DFT results

formula	space group	system	functional	remark	result	lab value
3R-MoSe₂	-	-	LDA	-	calculated band gap 0.8 eV	MoSe2 (3-layer polytype, R3m): optical gap = 1.4 eV (nanostructure, 2 layers, 4 K, photoluminescence)
TaNb₂WCo₈	#160	non-spin-polarized	PBE	-	lattice constant a 4.731 Å; lattice constant c 23.20 Å; density 11.32 g/cm³; mean distance to the nearest neighbour 2.484 Å	-
In₂Ga₂PSb₃	#160	-	MACE-MPA-0 (machine-learned potential)	-	volume 30 Å³ per atom	-
GeSiO4	P21	+1.6% biaxial strain in the (001) plane, other dimensions held	revPBE+D3(BJ)	-	mean electron mass 0.67 electron masses	-
CoGe	#221	-	PET-OMat-S (machine-learned potential)	-	shear modulus (Hill average) 20.29 GPa; Young's modulus (Hill average) 58.18 GPa; elastic constant C11 175.7 GPa; elastic constant C12 131.2 GPa; elastic constant C44 19.09 GPa; Poisson's ratio (Hill average) 0.434	-
PbSi₂N₄	#6	-	PBE	-	mean distance from the Pb site to its 4 nearest neighbours 2.136 Å	-
TiZrO₄	#166	at 20 gigapascals	r2SCAN	-	lattice constant a 3.455 Å; lattice constant c 33.01 Å; density 5.928 g/cm³; mean distance to the nearest neighbour 2.040 Å; shortest distance from O to its first shell of neighbours 1.940 Å; longest distance from O to its first shell of neighbours 2.497 Å	TiZrO4 (orthorhombic, Pbcn) at ambient pressure: density = 5.15 g/cm³ (theoretical density from unit cell)
ScIn₂GaO₆	#146	-	PBE	-	energy of formation -2.1 eV per atom	-
LiTl₂Bi₃Se₆	#12	(010) biaxial strain, ε = -0.75%	PBE	-	lattice constant a 14.62 Å; lattice constant b 4.287 Å; lattice constant c 12.28 Å; density 7.346 g/cm³; mean distance to the nearest neighbour 2.973 Å; shortest distance from Tl to its first shell of neighbours 3.189 Å	-
layered perovskite KLaTiO₄	-	-	MACE-MPA-0 (machine-learned potential)	without LO-TO splitting	top optical phonon 855 cm⁻¹	-
Hf₃Si₃N₈	#6	-	PBE	-	volume 14 Å³ per atom	-
fluorite-type AuAl₂	-	-	EAM (force field)	-	volume 20 Å³ per atom	volume = 18.00 Å³/atom (diffraction)
YSc₃Al₃N₇	#107	-	MACE-MPA-0 (machine-learned potential)	-	energy of formation -1.5 eV per atom	-
BaSrZr₂O₆	#225	-	LAK	doubtful	hole mass (harmonic mean over directions) 1.283 m_e	-
IrNiCu	#156	-	PBEsol	-	volume 12 Å³ per atom	-
GeSi₂N₄	#9	-	HSE06@PBE	-	calculated smallest direct gap 5.090 eV	-
Ba₂AlTaO₆	#123	-	MACE-MPA-0 (machine-learned potential)	-	elastic constant C44 115.6 GPa; Poisson's ratio (Hill average) 0.233; longitudinal speed of sound in a polycrystal 6.209 km/s; transverse speed of sound in a polycrystal 3.666 km/s; elastic Debye temperature 509.2 K	-
TaAl	#123	ε_[001] = +2%, uniaxial	PBEsol	-	energy relative to the unstrained cell 3.652 meV/atom; uniaxial stress, positive in tension 3.905 GPa	-
TaFe₆Si₆	#191	-	PBEsol	not the ground state; doubtful: it includes the strain energy of another functional's geometry	energy of formation -0.5 eV per atom	-
Cd₃MnTe₄	#25	(001) biaxial strain, ε = +1.5%	B3LYP	-	calculated band gap 2.0 eV	-
InGaNAs	#156	-	SevenNet-0 (machine-learned potential)	-	bulk modulus 65 GPa	-
KNiMo₂O₈	#164	-	r2SCAN	-	largest spin moment on one atom 1.980 μB	-
Cs₂CrS₂	#72	-	PBE	-	volume 34 Å³ per atom	-
SrCaGaTaO6	I-4	+2.4% biaxial strain in the (001) plane	PBE0@PBE	-	calculated smallest direct gap 6.769 eV	-
AlBN₂	#164	at 3 gigapascals	PBEsol+D3	-	calculated band gap 1.7 eV	-
bcc W	-	-	PBEsol	-	volume 16 Å³ per atom	volume = 15.85 Å³/atom (diffraction)
Hf₃WFe₈	#156	-	SCAN	-	net moment 1.3 μB per atom	-
Cd3PSb	Cmme	-	PBE	-	volume 28 Å³ per atom	-
Bi2SbSe3	P3m1	-	WC	-	calculated band gap 0.0 eV	-
SiBr4	P21/c	+0.5% biaxial strain in the (100) plane	r2SCAN+D3(BJ)	-	volume 34 Å³ per atom	unstrained SiBr4 (P21/c): volume = 33.91 Å³/atom (147 K, diffraction)
HfZrF₈	#3	-	PET-MAD-S 1.6+D3(BJ) (machine-learned potential)	-	volume 12 Å³ per atom	-
Pt₂Si	#194	at 6 gigapascals	PET-MAD-S 1.6 (machine-learned potential)	doubtful: it relaxed to a cell whose proportions differ from the given one's by over 8%	volume 14 Å³ per atom	Pt2Si (I4/mmm) at ambient pressure: volume = 15.49 Å³/atom (diffraction)